Calculated properties

When 10H-ZnS (space group P63mc) (+3% biaxial strain in the (10-10) plane) is calculated with GGA-PBE, the volume is 20.9 Å³/atom. As measured, unstrained ZnS (10-layer polytype, P63mc) has a volume of 19.76 Å³/atom (diffraction). We ran r²SCAN on ErNiBi (space group F-43m) (on the lattice of ScNiBi) and found that its mean Fermi velocity is 1.211 10⁵ m/s and its largest spin moment on one atom is 2.878 μB. We ran LDA on Mo$_4$SeS (space group P$\bar{3}$m1) and found that its calculated band gap is 0.00 eV. When ZnNiF$_5$ (space group P2$_1$/c) is calculated with PBE+U, the largest spin moment on one atom is 2.300 μB. We ran SevenNet-0 (machine-learned potential) on L12 Fe3Pt (space group Pm-3m) and found that its volume is 13.1 Å³/atom. In experiments on it, the volume is 12.97 Å³/atom (diffraction). We ran r²SCAN on niobium monoarsenide (space group I4$_1$md) (cell parameters taken from NbP) and found that its elastic constant C44 is 98.25 GPa, its Poisson's ratio (Hill average) is 0.311, its longitudinal speed of sound in a polycrystal is 6.807 km/s, its transverse speed of sound in a polycrystal is 3.565 km/s and its elastic Debye temperature is 471.7 K. In experiments on unstrained NbAs (Weyl semimetal phase, I41md), the Debye temperature is 450 K (single crystal, calorimetric, thermal relaxation calorimetry). When a sheet of Mn2Cl3Br3 is calculated with GGA-PBE (remark: doubtful), the work function is 6.44 eV. When Be4I5Br3 (space group P1) (-1.5% biaxial strain in the (001) plane, other dimensions held) is calculated with LDA, the hole mass (harmonic mean over directions) is 2.843 m_e. When copper dialuminide (space group P$\bar{3}$m1) is calculated with GGA-PBEsol, the lowest optical phonon at the zone centre (negative if imaginary) is 159.7 cm⁻¹. We ran r²SCAN on NaSrIn$_3$P$_4$ (space group P$\bar{4}$3m) ((001)-plane biaxial strain: +1%) and found that its energy relative to the unstrained cell is 1.208 meV/atom and its mean in-plane stress, positive in tension is 0.699 GPa. We ran PBE0 on Zn$_2$VAsO$_7$ (space group C2/m) (100% unlike-species pairs, C2/m ordering) and found that its calculated band gap is 4.86 eV. When Pd$_6$Ge$_2$Si (space group P$\bar{6}$2m) ((0001)-plane biaxial strain: +2.4%) is calculated with PET-MAD-S 1.6 (machine-learned potential), the volume is 14.7 Å³/atom. We ran r²SCAN on AlB$_2$P$_2$As (space group P3m1) ((10$\bar{1}$0)-plane biaxial strain: +3%, cell clamped out of plane) and found that its density of states within about 0.2 eV of the Fermi level is 0.084 states/eV per atom, its energy relative to the unstrained cell is 24.96 meV/atom and its mean in-plane stress, positive in tension is 8.311 GPa. We ran GGA-PBE on SrAl$_2$HfO$_6$ (space group Imm2) (remark: doubtful) and found that its hole mass (harmonic mean over directions) is 1.248 m_e. We ran GGA-PBE on Cd3B2Sn3C2 (space group P-6m2) (-0.8% biaxial strain in the (0001) plane) and found that its volume is 18.2 Å³/atom. We ran revPBE on Pt$_3$NiGe$_2$Si$_2$ (space group Pm) (uniaxial strain ∥ [001]: +1.2%) and found that its density of states within about 0.4 eV of the Fermi level is 0.319 states/eV per atom, its energy relative to the unstrained cell is 0.923 meV/atom and its uniaxial stress, positive in tension is 1.474 GPa. When TaRuCoAl (space group P4mm) (pressurized to 4 GPa) is calculated with LDA, the volume is 13.1 Å³/atom. When Pb$_3$SnTi$_2$O$_9$ (space group Cmm2) is calculated with GGA-PBEsol, the density is 8.372 g/cm³, the mean distance to the nearest neighbour is 2.030 Å, the lattice constant a is 5.577 Å, the lattice constant b is 16.73 Å, the lattice constant c is 4.166 Å and the mean distance from the Sn site to its 6 nearest neighbours is 2.063 Å. We ran r2SCAN+SOC on TaNbC$_2$ (space group P$\bar{6}$) ((0001)-plane biaxial strain: -1.6%) and found that its density of states within about 0.4 eV of the Fermi level is 0.389 states/eV per atom. We ran mBJ on Pb$_2$GeSiO$_8$ (space group C2/m) (cell parameters taken from Sn$_2$GeSiO$_8$) and found that its calculated band gap is 2.00 eV. When CsCl-type MnPd is calculated with WC (remark: doubtful: the cells may differ in a second way, such as a distortion that only some of them made, so their differences needn't come from the stated change), the largest spin moment on one atom is 3.780 μB. Experimentally, MnPd (P4/mmm) has an ordered moment of 4.4 μB (for Mn, neutron diffraction). We ran PBE0@PBE on antimony(III) selenide (space group Pnma) ((100)-plane biaxial strain: -2%) (remark: doubtful: the k-points may have missed a band edge, or a crossing of bands) and found that its calculated band gap is 1.62 eV. As measured, unstrained Sb2Se3 (orthorhombic, Pnma) has a band gap of 1.2 eV. We ran GGA-PBEsol on Cd4As2S (space group P3m1) (-1% biaxial strain in the (0001) plane) and found that its density of states within about 0.2 eV of the Fermi level is 0.098 states/eV per atom, its energy relative to the unstrained cell is 2.177 meV/atom and its mean in-plane stress, positive in tension is -1.032 GPa. We ran rSCAN on Sn$_2$Ge$_3$Te$_5$ (space group C2/m) (remark: doubtful: it includes the strain energy of another functional's geometry) and found that its energy of formation is -0.09 eV/atom. We ran LDA on Ge$_4$STe$_3$ (space group Pm) ((010)-plane biaxial strain: +4.5%, cell clamped out of plane) (remark: doubtful: the cells may differ in a second way, such as a distortion that only some of them made, so their differences needn't come from the stated change) and found that its calculated band gap is 0.21 eV. We ran optB86b-vdW on BaAl2HfO6 (space group I-42m) and found that its calculated band gap is 3.43 eV. We ran SevenNet-l3i5 (machine-learned potential) on MoP (space group P63/mmc) (remark: without LO-TO splitting) and found that its top optical phonon is 404 cm-1. Experimentally, MoP (P-6m2) has a highest zone-centre phonon of 409 cm⁻¹ (single crystal, Raman at room temperature). We ran GGA-PBEsol on KSrCO3F (space group P-6m2) (+4.5% uniaxial strain along [0001]) and found that its mean electron mass is 0.61 m_e. When LiCuAg$_6$O$_4$ (space group C2) is calculated with LDA+U (remark: doubtful: the cell's symmetry or starting geometry may have kept it from a lower structure), the mean electron mass is 0.57 m_e. When TiPtSSe$_3$ (space group P3m1) is calculated with PET-MAD-S 1.6 (machine-learned potential) (remark: doubtful: it includes the strain energy of another functional's geometry), the energy of formation is -0.92 eV/atom. We ran GGA-PBEsol on InGaO$_3$ (space group R32) and found that its energy of formation is -1.77 eV/atom. When CdI2-type magnesium diiodide (space group P$\bar{3}$m1) is calculated with PBEsol+D3, the bulk modulus is 22 GPa.